Computed values

1. tetragonal CoPd3 (P4/nmm): BEEF-vdW (remark: doubtful) maximum atom-resolved spin moment 1.846 Bohr magnetons; vs experiment: CoPd3 (alloy, Fm-3m): ordered moment = 2 μB (for Co, neutron diffuse scattering)
2. tetragonal HfPdAg (I4mm), +0.5% uniaxial deformation along [110]: HSE theoretical band gap Eg 0.0 eV